With GW (G0W0 from PBEsol), we obtain for MgS (magnesium sulfide) (No. 186) a calculated band gap of 5.0 eV.
Calculations on InGa₂AlO₆ (indium gallium aluminum oxide) (No. 146) (uniaxially strained by -2% along [11-20]) with MACE-MPA-0+D3(BJ) (machine-learned potential) yield an energy relative to the unstrained cell of 3.372 meV/atom and a uniaxial stress, positive in tension of -5.229 GPa.
Calculations on BeZnS₂ (beryllium zinc sulfide) (No. 160) (under biaxial strain of +3% in the (0001) plane) with MACE-MPA-0 (machine-learned potential) yield a volume of 18 Å³ per atom.
Calculations on TiWCo₄ intermetallic (No. 216) (under biaxial strain of +1.5% in the (111) plane) with EAM (force field) yield a volume of 13 Å³ per atom.
Calculations on Nb₄AlN₅ (niobium aluminum nitride) (No. 12) (-3% equibiaxial strain in (100), other strain components zero) with DFT (r2SCAN) yield a density of states within about 0.2 eV of the Fermi level of 0.322 states/eV per atom, an energy relative to the unstrained cell of 36.40 meV/atom and a mean in-plane stress, positive in tension of -20.30 GPa.
With PET-OMat-S (machine-learned potential), we obtain for NbTiSi₄ (niobium titanium silicide) (No. 38) a bulk modulus of 144 GPa.
Calculations on La2TiBiO6 (P4/mmm) with SevenNet-l3i5 (machine-learned potential) yield a lowest optical phonon at the zone centre (negative if imaginary) of -281.1 cm⁻¹.
Calculations on ZrI₄ (zirconium iodide) (No. 15) (under biaxial strain of -1.5% in the (001) plane) with PBE0@PBE yield a calculated band gap of 3.4 eV.
Calculations on Sn₂CdZnO₄ (tin cadmium zinc oxide) (No. 123) with SevenNet-0 (machine-learned potential) (remark: without LO-TO splitting) yield a top optical phonon of 273 cm⁻¹.
Measurements on unstrained Ti (P63/mmc) find a volume of 17.66 Å³/atom (diffraction). With DFT-PBEsol, we obtain for fcc Ti (under biaxial strain of -3% in the (110) plane) a volume of 16 Å³ per atom.
With DFT (r2SCAN), we obtain for SrGa₂H₂ (strontium gallium hydride) (No. 164) a density of states within about 0.2 eV of the Fermi level of 0.036 states/eV per atom.
Calculations on BiS₂ (bismuth sulfide) (No. 205) with r2SCAN+D4 yield a volume of 25 Å³ per atom.
Calculations on MgZnO₂ (magnesium zinc oxide) (No. 156) (P3m1-type order, 25% pairs of dissimilar atoms) with DFT (LDA) yield an energy relative to the P3m1 order with 38% unlike pairs of 2.743 meV/atom.
With PET-MAD-S 1.6 (machine-learned potential), we obtain for Hg₄Te₃S (No. 65) an energy of formation of 0.1 eV per atom.
With DFT-PBEsol, we obtain for TaW₄Mo₃ intermetallic (No. 65) a density of states within about 0.2 eV of the Fermi level of 0.457 states/eV per atom.
In the lab, WTe2 (Pmn21) shows a band gap of 0.07 eV (nanostructure, 1 layer, micro-focus laser ARPES at 30-40 K). Calculations on 1T-WTe₂ with hybrid DFT (HSE06) yield a calculated band gap of 0.0 eV.
Calculations on SrGa₂ intermetallic (No. 191) (uniaxially strained by +1.6% along [1-100]) with DFT (r2SCAN) yield a density of states within about 0.2 eV of the Fermi level of 0.394 states/eV per atom, a mean Fermi velocity of 5.902 10⁵ m/s, an energy relative to the unstrained cell of 2.298 meV/atom and a uniaxial stress, positive in tension of 1.784 GPa.
With DFT (r2SCAN), we obtain for Cd₂ZnSSe₂ (No. 8) (under biaxial strain of +1% in the (100) plane) an energy relative to the unstrained cell of 1.057 meV/atom and a mean in-plane stress, positive in tension of 0.764 GPa.
Calculations on SbBN₂ (No. 156) with MACE-MPA-0 (machine-learned potential) (remark: doubtful: it includes the strain energy of another functional's geometry) yield an energy of formation of 0.4 eV per atom.
Calculations on an atomically thin sheet of PbBrI with GLLB-SC yield a calculated smallest direct gap of 4.907 eV.
Calculations on SrCd2As2 (P-3m1) (+1% uniaxial strain along [1-100]) with optB88-vdW yield an energy relative to the unstrained cell of 0.669 meV/atom and a uniaxial stress, positive in tension of 0.793 GPa.
With DFT-PBEsol, we obtain for HfZrWMo₃ intermetallic (No. 160) an energy of formation of -0.1 eV per atom.
In experiments on VN (Fm-3m), the volume is 8.79 Å³/atom (diffraction). With DFT-PBE, we obtain for cubic VN a volume of 9 Å³ per atom.
Calculations on PtPdGe₂ (platinum palladium germanide) (No. 4) with DFT-PBEsol yield a volume of 16 Å³ per atom.
Calculations on Ca₂TiSiO₆ (No. 123) with PW91 yield a calculated smallest direct gap of 2.280 eV.
Calculations on an atomically thin sheet of MoO₃ (molybdenum oxide) with DFT (LDA) yield an ionization potential of 8.8 eV.
In the lab, unstrained LaAgOS (P4/nmm) shows a volume of 18.53 Å³/atom (diffraction). With DFT (r2SCAN), we obtain for LaAgOS (P3m1) (+1.2% uniaxial strain along [1-100]) a volume of 22 Å³ per atom.
Calculations on GaVC₂ (gallium vanadium carbide) (No. 156) (under biaxial strain of -1% in the (0001) plane) with DFT-PBE yield a volume of 12 Å³ per atom.
In experiments on Ni (Fm-3m), the Poisson's ratio is 0.31 (fcc), the longitudinal speed of sound is 5.63 km/s (293 K, isotropic solid), the transverse speed of sound is 3105 m/s (fcc, polycrystal) and the Debye temperature is 450 K (calorimetric, low-temperature limit). Calculations on Ni (No. 225) (relaxed from Fmmm) with ADP (force field) yield a Poisson's ratio (Hill average) of 0.296, a longitudinal speed of sound in a polycrystal of 5.745 km/s, a transverse speed of sound in a polycrystal of 3.090 km/s and an elastic Debye temperature of 463.2 K.
With DFT-PBEsol, we obtain for Al₃PAs₂ (No. 44) a hole mass (harmonic mean over directions) of 0.270 m_e, a shear modulus (Hill average) of 41.45 GPa, a Young's modulus (Hill average) of 105.4 GPa, a Poisson's ratio (Hill average) of 0.272 and a Vickers hardness (empirical estimate) of 6.259 GPa.
Calculations on In₂GaAlS₆ (indium gallium aluminum sulfide) (No. 187) with DFT-PBEsol yield a hole mass (harmonic mean over directions) of 0.795 m_e, a shear modulus (Hill average) of 30.09 GPa, a Young's modulus (Hill average) of 80.52 GPa, an elastic constant C11 of 117.0 GPa and an elastic constant C12 of 82.74 GPa.
With MACE-MPA-0 (machine-learned potential), we obtain for WSiC₂ (No. 156) a lowest optical phonon at the zone centre (negative if imaginary) of 12.09 cm⁻¹.